Calculated properties

forsterite (dimagnesium silicate) was studied in r²SCAN, where its electronic contribution to the dielectric constant from r2SCAN equals 2.72. AgCdInS₃ [Cm, #8] was studied in r²SCAN, where its electronic contribution to the dielectric constant from r2SCAN equals 6.39. yttrium cyanamide [R3̄c, #167] was studied in r²SCAN, where its electronic contribution to the dielectric constant from r2SCAN equals 3.50. Within r²SCAN, NaPtGaO₄ [Imma, #74] is found to have an electronic contribution to the dielectric constant from r2SCAN of 4.46. Within r²SCAN, Cu₂CdSiTe₂S₂ [Fmm2, #42] is found to have an electronic contribution to the dielectric constant from r2SCAN of 8.75. Within r²SCAN, CdZn₂S₃ [Cmc2₁, #36] is found to have an electronic contribution to the dielectric constant from r2SCAN of 5.41. walstromite (BaCa₂Si₃O₉) was studied in r²SCAN, where its electronic contribution to the dielectric constant from r2SCAN equals 2.88. Nb₂SbS₁₀ [P2₁2₁2, #18] was studied in r²SCAN, where its electronic contribution to the dielectric constant from r2SCAN equals 5.35. Within r²SCAN, Sr₂AlO₃F [P4/nmm, #129] is found to have an electronic contribution to the dielectric constant from r2SCAN of 3.09. Within r²SCAN, MgGa₂SnN₄ [Pmn2₁, #31] is found to have an electronic contribution to the dielectric constant from r2SCAN of 5.59. Within r²SCAN, ordered Mg₀.₂₅Zn₀.₇₅O [Pmn2₁, #31] is found to have an electronic contribution to the dielectric constant from r2SCAN of 3.78. Within r²SCAN, cubic barium metastannate is found to have an electronic contribution to the dielectric constant from r2SCAN of 4.35. In the lab, it shows an electronic permittivity of 3.3 (cubic perovskite, single crystal). Within r²SCAN, CaBr4 [P-1] is found to have an electronic contribution to the dielectric constant from r2SCAN of 4.35. Within r²SCAN, Y₆UO₁₂ [R3̄, #148] is found to have an electronic contribution to the dielectric constant from r2SCAN of 4.15. Within r²SCAN, B3 beryllium selenide is found to have an electronic contribution to the dielectric constant from r2SCAN of 5.56. In the lab, it shows an electronic permittivity of 6.1. Within r²SCAN, NaCa₃Si₂N₅ [C2/c, #15] is found to have an electronic contribution to the dielectric constant from r2SCAN of 4.61.